DFT results

compound	space group	method	remark	result	expt.
BaTaAg	Pmma	r2SCAN	-	mean atomic volume 30.0 Å³ per atom	-
trigonal NiZn2O3	P-3m1	HSEsol	-	theoretical band gap 3.03 eV	-
orthorhombic VNbS4	Pmma	HSE06+D3	the magnetic order is undecided	net magnetic moment μ 0.00 μB per atom	-
hexagonal CuLu3O5	P-6m2	r2SCAN	-	density 8.51 g/cm3; ΔE vs. competing phases 96 meV per atom; E_coh 6.66 eV per atom	-
rhombohedral AgAsO3	R-3	r2SCAN	-	mean atomic volume 11.9 Å³ per atom	AgAsO3 (Pca21): volume 13.57 Å³/atom (diffraction)
orthorhombic FeLuSi2	Cmcm	r2SCAN	-	formation enthalpy -0.54 eV per atom	-
triclinic HfGa2ZnS6	P-1	r2SCAN+rVV10	-	formation enthalpy -1.14 eV per atom	-
monoclinic TiRhInO5	P21/c	r2SCAN	-	formation enthalpy -2.08 eV per atom	-
monoclinic NbYF6	C2/m	r2SCAN	-	density 4.13 g/cm3; ΔE vs. competing phases 85 meV per atom; E_coh 5.69 eV per atom	-
o'-P2O5	-	r2SCAN+rVV10	-	compression modulus 49 GPa	P2O5 (amorphous): bulk modulus 25.3 GPa
orthorhombic GaAuPd2O5	Pmmm	r2SCAN	-	density 8.41 g/cm3; ΔE vs. competing phases 176 meV per atom; E_coh 3.91 eV per atom; density of states at the Fermi level 0.22 per eV per atom	-
tetragonal NbMg2N3	P42/mmc	r2SCAN	the magnetic order is undecided	largest local moment 0.27 μB; saturation magnetic polarisation Js 0.06 T; magnitude of the spin polarisation of the Fermi-level density of states 1 %; FM stabilisation energy against the most favourable competing order 0.0 meV per magnetic atom	-
tetragonal WNF	P4/nmm	r2SCAN	-	mean atomic volume 14.3 Å³ per atom	-
Mn4B3N	P-6m2	r2SCAN	-	density 6.64 g/cm3; ΔE vs. competing phases 564 meV per atom; E_coh 4.55 eV per atom; density of states at the Fermi level 0.28 per eV per atom	-
monoclinic Y2CaPo4	P2/c	r2SCAN+rVV10	-	net magnetic moment μ 0.00 μB per atom	-
cubic AlIr2Mn3	Fd-3m	r2SCAN	-	mean atomic volume 15.4 Å³ per atom	-